At the DFT-LDA level, a (100)-oriented surface of tetragonal HfO2 (8.8 Å thin film) shows an ionization potential of 5.42 eV.
At the PBE+D3 level, an ultrathin sheet of SrFI in P4/nmm (1-layer) shows an ionization potential of 6.72 eV.
At the WC level, a neutral boron vacancy (V(B)) in CsBC7 in Amm2 (relative to the pure elements, supercell of 36 atoms) (remark: doubtful: it includes the strain energy of another functional's geometry) shows an energy of formation of 6.60 eV.
According to PBE+D3(BJ), ordered W0.75Mo0.25O2 in Imm2 has a density of 9.305 g/cc, a nearest-neighbor distance averaged over all atoms of 2.037 Å, a lattice parameter a of 2.821 Å, a lattice constant b of 20.07 Å, a c-axis lattice parameter of 4.887 Å and an average distance d_avg from O to the 3 nearest atoms of 2.042 Å.
At the DFT (PBEsol) level, a (100)-oriented surface of Hf4CN in Cmmm (7.6 Å thin film) shows a workfunction of 3.69 eV.
According to PBE+D3(BJ), an ultrathin sheet of ordered HfSe1.5Te0.5 in Cm (1-layer) has a cleaving energy of 0.43 J/m2.
According to MACE-MPA-0 (machine-learned potential), HfZrTiSe6 in P312 (remark: doubtful: it includes the strain energy of another functional's geometry) has a formation energy from the elements of -1.23 eV/atom.
According to PET-OMat-S (machine-learned potential), WAl5 in P6322 has a formation energy from the elements of -0.15 eV/atom.
At the DFT (PBEsol) level, a (11-20)-oriented surface of HfZr2NbN4 in P-6m2 (6.2 Å thin film) shows a DOS within ~0.2 eV of E_F of 0.543 states/eV per atom.
According to DFT (PBE), a neutral nitrogen vacancy (V(N)) (next to 3 Ga and 1 In) in ordered In0.5Ga0.5N in R3m (relative to the pure elements, supercell of 28 atoms) has an energy of formation of 2.13 eV.
At the DFT (r2SCAN) level, TiGe2SiO8 in Pmmn shows a density of 5.233 g/cc, a nearest-neighbor distance averaged over all atoms of 1.833 Å, a lattice parameter a of 6.207 Å, a lattice constant b of 6.253 Å, a c-axis lattice parameter of 5.710 Å and an average distance d_avg from Ti to the 6 nearest atoms of 1.937 Å.
According to DFT (PBEsol), a (11-20)-oriented surface of ordered Ga0.5Al0.5N in P3m1 (6.3 Å thin film) has an EA of 3.65 eV.
According to PET-OMat-S+D3(BJ) (machine-learned potential), BiSbSeTe2 in R3m has a Voigt–Reuss–Hill shear modulus of 22.03 GPa, a Hill Young's modulus E_H of 56.59 GPa, a C11 of 81.99 GPa, a C12 of 25.84 GPa, a C13 of 33.03 GPa and a C33 of 52.40 GPa.
At the BLYP level, Zn2La in Fd-3m shows a DOS within ~0.4 eV of E_F of 0.738 states/eV per atom.
At the LDA (VWN) level, Cd2SeS in P-4m2 (remark: doubtful: it includes the strain energy of another functional's geometry) shows a ΔE_mix vs. F-43m CdSe and F-43m CdS of 5.800 meV atom⁻¹.
At the r²SCAN+D3(BJ)-ATM level, an ultrathin sheet of CdI2-type TiTe2 (1-layer) shows a workfunction of 4.95 eV. Experimentally, TiTe2 (1T-CdI2 type, P-3m1) has a work function of 5.5 eV ((001) face, very-low-energy electron diffraction).
According to DFT (PBE), a neutral titanium vacancy (V(Ti)) in TiTaNbC3 in I4mm (supercell of 30 atoms) has a DOS within ~0.4 eV of E_F of 0.283 states/eV per atom.
At the MACE-MPA-0 (machine-learned potential) level, YZrCo6B4 in P6/mmm shows a bulk modulus K of 223 GPa.
At the PET-MAD-S 1.6 (machine-learned potential) level, W in Im-3m shows a bulk modulus K of 234 GPa. Experimentally, it has a bulk modulus of 323.2 GPa (bcc).
At the DFT (PBE) level, Ag3Au5Zn8 in Pm-3m shows a density of 11.78 g/cc, a nearest-neighbor distance averaged over all atoms of 2.751 Å, a lattice parameter a of 6.367 Å, an average distance d_avg from Ag to the 8 nearest atoms of 2.761 Å and an average distance d_avg from Au to the 8 nearest atoms of 2.755 Å.
At the DFT (PBE) level, the (11-20) surface of Ge3C in P63mc (9.1 Å film) shows a nearest-neighbor distance averaged over all atoms of 2.109 Å, a film thickness t from the outermost nuclear positions of 8.575 Å and a shortest nearest-neighbor distance of 1.928 Å.
At the DFT (PBE) level, a (0001)-oriented surface of Cu2Al3 in P-3m1 (20.2 Å thin film) shows a DOS within ~0.2 eV of E_F of 0.314 states/eV per atom.
According to revPBE, a (0001)-oriented surface of α-quartz SiO2 (7.3 Å thin film) has an ionization potential of 8.37 eV. Experimentally, SiO2 (amorphous) has an ionisation energy of 9.4 eV.
According to PET-OMat-S (machine-learned potential), Co2Cu in I4/mmm has a minimum optical phonon frequency ω_min at the Γ point (imaginary modes negative) of 163.8 cm^-1.